First-principles data

We ran HSE06@PBE on lithium zinc antimonide(112̄0) (P6₃mc) (6.5 Å slab) and found that its IP is 4.66 eV. We ran r2SCAN meta-GGA on sodium telluride(0 1 0) (Pnma) (9.6 Å slab) and found that its IP is 4.40 eV. We ran GGA-PBEsol on the (001) surface of rock-salt MgSe (Fm-3m) (13.6 Å film) and found that its IP is 5.30 eV. When a 2D slab of ordered AlTe₀.₅Se₀.₅ is calculated with HSE06@PBE (remark: doubtful), the IP is 5.54 eV. When a 2D slab of orthorhombic germanium selenide (N = 3 layers) is calculated with PBE+rVV10L, the IP is 4.52 eV. Experimentally, GeSe (orthorhombic (GeS-type, Pnma)) has an ionisation energy of 5.47 eV (photoemission). We ran DFT-LDA on a 2D slab of boron nitride and found that its IP is 6.15 eV. When a 2D slab of MoSeTe is calculated with r²SCAN+rVV10 (remark: doubtful), the IP is 5.76 eV. When KMgAs(112̄0) (P6₃mc) (4.5 Å slab) is calculated with revPBE+D3, the IP is 2.54 eV. When a sheet of Ga2TeSe (P-3m1) (2 layers) is calculated with PBE0@PBE, the IP is 6.07 eV. When bismuth disulfide(0 0 1) (C2/m) (22.0 Å slab) is calculated with GGA-PBEsol, the IP is 4.89 eV. We ran GGA-PBE on Pb₄SnSe₅(0 1 0) (R3̄m) (4.3 Å slab) and found that its IP is 4.60 eV. We ran WC on half-Heusler titanium cobalt antimonide(1 1 0) (12.5 Å slab) and found that its IP is 4.38 eV.